Simulation summary

Q: What does PBEsol give for V5W3Pd4 [I4mm]?
A: The mass density is 11.98 g cm⁻³, the nearest-neighbor distance averaged over all atoms is 2.598 Å, the lattice parameter a is 4.245 Å, the lattice constant c is 18.95 Å, the mean interatomic distance between vanadium and its 8 nearest neighbouring atoms is 2.589 Å and the mean interatomic distance between tungsten and its 8 nearest neighbouring atoms is 2.637 Å.

Q: What does r2SCAN+SOC give for Pb at the Sb position in hexagonal Ca<sub>6</sub>NiSb<sub>2</sub> [P-62m] (1-in-12 replacement)?
A: The density of electronic states g(E) within roughly 0.4 eV on either side of the Fermi level is 0.571 states/eV per atom.

Q: What does r2SCAN give for Sn at the Co position in orthorhombic AgCoF<sub>4</sub> [Cmmm] (1-in-4 replacement) (remark: not the ground state)?
A: The total spin moment per cell is 11 μB and the maximum site-projected spin moment is 3.006 μB.

Q: What does r2SCAN give for Hg at the In position (site 1 of 2) in tetragonal PtPd<sub>12</sub>In<sub>3</sub> [P4/mmm] (1-in-6 replacement)?
A: The density of electronic states g(E) within roughly 0.4 eV on either side of the Fermi level is 0.925 states/eV per atom.

Task: estimate the PBEsol result for Na at the vanadium position (7-fold site) in tetragonal V<sub>5</sub>S<sub>4</sub> [I4/m] (1-in-15 replacement).
Answer: substitutional energy 2.09 eV

Q: What does LDA (VWN) give for tetragonal Nb<sub>5</sub>Mo [P4/mmm]?
A: The density of electronic states g(E) within roughly 0.4 eV on either side of the Fermi level is 1.208 states/eV per atom.

Q: What does r2SCAN give for cubic MnCoSb [Fm-3m]?
A: The lattice parameter a is 11.67 Å.
In the lab, it shows a = 11.73 Å (cubic Co2MnSb/MnSb superstructure with doubled cell, powder, X-ray diffraction).

Task: estimate the AM05 result for vanadium at the Nb position (site 2 of 2) in trigonal Nb<sub>2</sub>Mo<sub>2</sub>CN<sub>3</sub> [P3m1] (V doping level: 25%).
Answer: density of electronic states g(E) within roughly 0.4 eV on either side of the Fermi level 0.458 states/eV per atom